ZnInGaTe4 in No. 82; HSE06; computed E_gap: 1.84 eV
Sr3Ta2O8 in No. 166; r²SCAN; computed E_gap: 4.88 eV
Cu2CdSiSe3S in No. 8; HSE06; computed E_gap: 1.68 eV
MgMn2(PO4)2 in P-1; r2SCAN+U; computed E_gap: 3.90 eV
pseudowollastonite-type SrSiO3; HSE06; computed E_gap: 6.47 eV
RaSc(BO3)F2 in P-62c; an optimally tuned hybrid with spin-orbit coupling; computed E_gap: 8.77 eV
In2Ga3As3S3 in No. 25; HSE06; computed E_gap: 1.66 eV
BaCa2Si3O9 in P-1; r²SCAN; computed E_gap: 5.49 eV
Pb3TiO5 in No. 25; an optimally tuned hybrid with spin-orbit coupling; computed E_gap: 2.74 eV
Sr3Cu2Ge3 in No. 63; r²SCAN; computed E_gap: 0.00 eV
NaZr3Te6 in P-31m; r²SCAN; computed E_gap: 0.00 eV
RaAg2GeS4 in No. 121; HSE06; computed E_gap: 1.70 eV
Mn3TeO6 in No. 148; HSE06; computed E_gap: 2.51 eV [experiment: band gap = 2.6 eV (powder, UV-vis diffuse reflectance)]
AgInAl4Te8 in No. 5; HSE06; computed E_gap: 1.21 eV
La4Pt2I3 in No. 164; HSE06+D3; computed E_gap: 0.00 eV
Ca2BiF in P21/c; DD-RSH-CAM with spin-orbit coupling; computed E_gap: 1.30 eV